First-principles data

With OFR2, we obtain for Mo3Pt12Al in P4/mmm, No. 123 (with the lattice vectors of Cr3Pt12Al) a net magnetization of 0.29 Bohr magnetons per atom.
Calculations on brownmillerite Sr2Fe2O5 in Pbcm, No. 57 (+1.6% [010] uniaxial strain, lateral dimensions fixed) with HSE06 yield a net magnetization of 1.11 Bohr magnetons per atom.
With HSE06+D3(BJ), we obtain for TiBrI2 in Ama2 (+1% uniaxial strain along [010]) a net magnetization of 0.25 Bohr magnetons per atom.
With r2SCAN, we obtain for Mn2NiIn3 in P4/mmm, No. 123 a net magnetization of 1.21 Bohr magnetons per atom.
Calculations on WCrSi4C6 in P3m1, No. 156 with PBEsol yield a net magnetization of 0.16 Bohr magnetons per atom.
With PBEsol, we obtain for SmOH in R-3m, No. 166 a net magnetization of 1.67 Bohr magnetons per atom.
Calculations on CrSO4 in C2/c, No. 15 with vdW-DF-cx yield a net magnetization of 0.67 Bohr magnetons per atom.
Calculations on MnN2Se2 in P-3m1, No. 164 ((0001) in-plane biaxial strain of -1.5%) with r²SCAN+rVV10 yield a net magnetization of 0.60 Bohr magnetons per atom.
Calculations on K2H4CoS2O10 in P-1, No. 2 with LDA+U yield a net magnetization of 0.16 Bohr magnetons per atom.
Calculations on CrFe5Pt in R3m, No. 160 (with the lattice vectors of CrFe5Ni) with SOGGA11 yield a net magnetization of 0.20 Bohr magnetons per atom.
With PBEsol, we obtain for CuTa2O6 in P42/mnm, No. 136 a net magnetization of 0.11 Bohr magnetons per atom.
Calculations on BaLaFe2O5 in P4/mmm, No. 123 with HSE06 yield a net magnetization of 1.00 Bohr magnetons per atom.
With LDA, we obtain for FeMnO3 in P21/m a net magnetization of 1.40 Bohr magnetons per atom.
Calculations on HfFeBC in P4/nmm, No. 129 (+4.5% (001) biaxial strain, out-of-plane dimension fixed) with r²SCAN+SOC (remark: not the ground state) yield a net magnetization of 0.35 Bohr magnetons per atom.
With PBEsol, we obtain for Mo4Fe in I4/m, No. 87 a net magnetization of 0.46 Bohr magnetons per atom.
With LDA, we obtain for KOsOCl4 in C2/m (+1.6% uniaxial strain along [010]) a net magnetization of 0.00 Bohr magnetons per atom.
With AM05, we obtain for Fe2As2O7 in P21/c a net magnetization of 0.73 Bohr magnetons per atom.
With WC, we obtain for FeMnAl2 in P4/mmm, No. 123 a net magnetization of 0.60 Bohr magnetons per atom. In the lab, FeMnAl2 (alloy, Pm-3m) shows a saturation moment per atom of 0.4725 μB (5 K, vibrating sample magnetometry).
With PBEsol+SOC, we obtain for NiAlCl6 in C2/m, No. 12 a net magnetization of 0.12 Bohr magnetons per atom.
With TPSS, we obtain for La2CrRu3P4 in P-4m2, No. 115 a net magnetization of 0.29 Bohr magnetons per atom.
Calculations on VTi2Si2C5 in P3m1 (-1.5% biaxial strain in the (11-20) plane) with AM05 yield a net magnetization of 0.00 Bohr magnetons per atom.
With LDA (VWN), we obtain for Fe5Co3PtNi in P4mm, No. 99 a net magnetization of 1.91 Bohr magnetons per atom.
With PBEsol, we obtain for CoZr4N5 in I4/m, No. 87 (AFM, alternating (101) planes) a net magnetization of 0.00 Bohr magnetons per atom.
With BEEF-vdW, we obtain for TiMnAg6 in P4/mmm, No. 123 a net magnetization of 0.84 Bohr magnetons per atom.